Formula; Space group; System; experimental value; Functional; Remark; Result
HfGeZrTiO₈; C2; neutral oxygen vacancy defect (next to 1 Ge), 24-atom cell, from the pure elements; -; WC; doubtful: it includes the strain energy of another functional's geometry; ΔE_f 3.75 eV
InAl₂Sb₃; I4̄m2; -; -; r2SCAN; -; E_form -0.24 eV/atom
Hf₂TiS₃Se₃; Cm; two-dimensional crystal, 2 layers; -; vdW-DF; doubtful; E_vac − E_VBM 5.88 eV
CdI2-type vanadium ditelluride; -; -; VTe2 (C2/m): volume = 24.47 Å³/atom (diffraction); r2SCAN+D3(BJ); -; V/N 25.6 Å³/atom
BST50; R3m; -; -; SevenNet-0+D3(BJ) (machine-learned potential); -; V/N 12.6 Å³/atom
InTaS2Se2; Pm; sheet, 3 layers; -; PBE+D3(BJ); -; "average nearest-neighbor distance 2.523 Å; vertical distance between the top and bottom atoms 14.81 Å; average spacing between adjacent layers 5.857 Å"
HfMoN2; P-6m2; neutral Hf vacancy, 32-atom cell; -; MS2; -; DOS within ~0.4 eV of E_F 0.515 states/eV per atom
CsSnICl₂; P4/mmm; -; -; PBEsol; -; V/N 38.1 Å³/atom
ZrSiC2; P3m1; B substituting for C (site 2 of 6), 1 in 24; -; PBEsol; doubtful: the moment doesn't fit the electron count, so bands are partly filled on this k-mesh; "total spin moment m_s of the cell 0.750 μB; highest spin moment of any atom 0.127 μB"
cubic lead fluoride; -; -; band gap = 5.84 eV (298 K, reflectance); TPSS; -; calculated min. direct gap 4.687 eV
Al2PAs; R3m; (11-20) surface, 17.8 Å film; -; HSE06@PBE; -; calculated band-gap energy 1.66 eV
pyrite-type nickel disulfide; Pa3̄; -; -; PBEsol; -; DOS within ~0.4 eV of E_F 0.718 states/eV per atom
Ni₄GeSi₃; R3; -; -; r2SCAN; -; DOS within ~0.4 eV of E_F 0.352 states/eV per atom
TaNb; Pm3̄m; (1 1 0) slab, 13.9 Å film; -; WC; -; DOS within ~0.2 eV of E_F 1.303 states/eV per atom
Cu₄S₃O; -; two-dimensional crystal; -; PBE; doubtful: the average over energy may be far from the value at the Fermi level itself, and can even change the other way; DOS within ~0.4 eV of E_F 0.418 states/eV per atom
Sn₂GeSi₂; Imm2; -; -; LDA; doubtful: it includes the strain energy of another functional's geometry; E_form 0.13 eV/atom